- In5AlSb6 (space group Cm), +1.5% uniaxial strain along [010]: r2SCAN+SOC (remark: doubtful: the gap is so narrow that the bands may be crossed or inverted) calculated direct gap Eg,dir 0.051 eV
- Sr2MgGe2O7 (space group P-421m): HSE03 calculated direct gap Eg,dir 5.286 eV
- Sc4Ga3BN8 (space group Pm), at 1.5 GPa: GLLB-SC calculated direct gap Eg,dir 3.763 eV
- Sb2SeTe2 (space group R3m): HSE06 hybrid DFT calculated direct gap Eg,dir 0.327 eV; vs measured: Sb2SeTe2 (alloy, R-3m): band gap 0.38 eV (4.2 K, infrared transmission)
- Na2Zn2O3 (space group P21/c), -1.2% biaxial strain in the (100) plane: HSE06@PBE calculated direct gap Eg,dir 2.840 eV
- ScInAlN3 (space group I4mm): GW (G0W0@PBE) calculated direct gap Eg,dir 2.094 eV
- PbTi2SiO8 (space group P3m1), at 4 GPa: r2SCAN meta-GGA calculated direct gap Eg,dir 2.583 eV
- Na6PBi (space group P-6m2): HSEsol calculated direct gap Eg,dir 0.331 eV
- w-boron nitride: HSE06 hybrid DFT calculated direct gap Eg,dir 9.948 eV; vs measured: BN (hexagonal (h-BN), P63/mmc): smallest direct gap 6.4 eV (film, 300 K, photocurrent spectroscopy)
- Mg2ZnCl6 (space group C2/m): r2SCAN+D3(BJ) calculated direct gap Eg,dir 5.511 eV
- HfZrGe2O8 (space group I-4), -0.75% biaxial strain in the (001) plane: HSE06@PBE calculated direct gap Eg,dir 6.024 eV
- tetragonal lead titanate, +2% biaxial strain in the (001) plane: DFT (PBE) calculated direct gap Eg,dir 2.737 eV
- β-quartz germanium dioxide: DFT (PBEsol) calculated direct gap Eg,dir 3.477 eV; vs measured: GeO2 (rutile, P42/mnm): band gap 4.68 eV
- InGa3Se3S (space group P3m1), +1.5% uniaxial strain along [0001]: PBE0 calculated direct gap Eg,dir 2.457 eV
- Bi5SbSe4Te5 (space group Cm), +2.4% biaxial strain in the (001) plane: HSE06@PBE (remark: doubtful: the gap is so narrow that the bands may be crossed or inverted) calculated direct gap Eg,dir 0.140 eV
- GeSi4C5 (space group R3m): DFT (PBE) calculated direct gap Eg,dir 3.259 eV